Computed values

PBE run on PtNiCu2 (Pmm2) finished: volume = 12.7 Å³/atom
GFN1-xTB (tight binding) run on zinc-blende GaP (F-43m), biaxially strained by +1% in the (110) plane finished: energy relative to the unstrained cell = 1.978 meV/atom, mean in-plane stress, positive in tension = 1.407 GPa
PBEsol+D3(BJ) run on tetragonal Ga2AlAs2Sb (I-4m2) (remark: without LO-TO splitting) finished: highest zone-center phonon = 367 cm-1
r2SCAN run on luzonite-type Ga0.75Al0.25As, P = 6 GPa finished: lowest optical phonon at the zone centre (negative if imaginary) = 72.80 cm⁻¹, mean electronic relative permittivity = 9.969
PBE run on orthorhombic BaSrHfPbO6 (Pmm2) finished: electron effective mass = 0.28 m_e
PET-OMAD-S (machine-learned potential) run on hexagonal Laves phase TaCr2, biaxially strained by +2.4% in the (11-20) plane finished: energy relative to the unstrained cell = 9.047 meV/atom, mean in-plane stress, positive in tension = 4.917 GPa
rev-vdW-DF2 run on rhombohedral AuIn2Sn2Sb (R3m) finished: formation energy = -0.01 eV/atom
PBE run on CuGaF4 (R-3m) (remark: doubtful) finished: density of states within about 0.2 eV of the Fermi level = 0.329 states/eV per atom
LDA run on cubic LaB6 (Pm-3m) (remark: without LO-TO splitting) finished: highest zone-center phonon = 1292 cm-1 [measured: highest zone-centre phonon 1234 cm⁻¹ (powder, Raman scattering)]
PBE run on tetragonal V4FeSi (P4/mcc) finished: largest spin moment on one atom = 0.000 μB
r2SCAN run on rock-salt CdTe (Fm-3m) finished: density of states within about 0.4 eV of the Fermi level = 0.282 states/eV per atom, energy relative to the wurtzite structure = 168.5 meV/atom
SevenNet-0 (machine-learned potential) run on trigonal SrLa2Hf3O9 (P-3m1) finished: lowest optical phonon at the zone centre (negative if imaginary) = -154.1 cm⁻¹
PBEsol run on Mn2Fe2N (Pmma) (remark: doubtful) finished: density of states within about 0.2 eV of the Fermi level = 1.002 states/eV per atom, spin polarisation near the Fermi level = 19.88 %, largest spin moment on one atom = 2.612 μB
r2SCAN+D3(BJ) run on cubic Ag2O (Pn-3m) finished: volume = 17.6 Å³/atom [measured: volume 17.50 Å³/atom (diffraction)]
HSE06@PBE run on monoclinic ordered Sn0.25Si0.75O2 (C2/m), -3% [010] uniaxial strain finished: theoretical band gap = 5.71 eV
GW (G0W0@PBE) run on orthorhombic GeSi5 (Pmma), P = 4.5 GPa finished: theoretical band gap = 0.96 eV
PBE run on rhombohedral BaHfSbBi (R3m) finished: lattice constant a = 4.412 Å, lattice constant c = 23.89 Å, density = 7.998 g/cm³, mean distance to the nearest neighbour = 3.111 Å
LDA run on tetragonal ordered In0.5Al0.5O (P4/mmm) finished: density of states within about 0.2 eV of the Fermi level = 0.229 states/eV per atom, mean Fermi velocity = 3.177 10⁵ m/s
CHGNet 0.3.0 (machine-learned potential) run on rhombohedral ordered In0.75Sc0.25N (R3m) finished: elastic constant C44 = 18.54 GPa, Poisson's ratio (Hill average) = 0.393, longitudinal speed of sound in a polycrystal = 4.864 km/s, transverse speed of sound in a polycrystal = 2.039 km/s, elastic Debye temperature = 273.7 K
PBEsol run on tetragonal Hf2GeSiO8 (I-4m2) finished: density = 7.242 g/cm³, mean distance to the nearest neighbour = 1.761 Å, lattice constant a = 6.633 Å, lattice constant c = 6.105 Å
PW91 run on rhombohedral Hg2Mg3S4Se (R3m), biaxially strained by +1% in the (0001) plane finished: theoretical band gap = 0.55 eV
PBEsol run on orthorhombic Ti5VO10 (Amm2), +3% biaxial strain in (001), no Poisson relaxation finished: mean distance to the nearest neighbour = 1.955 Å, shortest distance from V to its first shell of neighbours = 1.973 Å, longest distance from V to its first shell of neighbours = 2.158 Å
r2SCAN run on Ag3AuV2O6 (Pc) finished: largest spin moment on one atom = 1.090 μB
PBE run on orthorhombic AgAu2 (Cmcm) finished: volume = 17.9 Å³/atom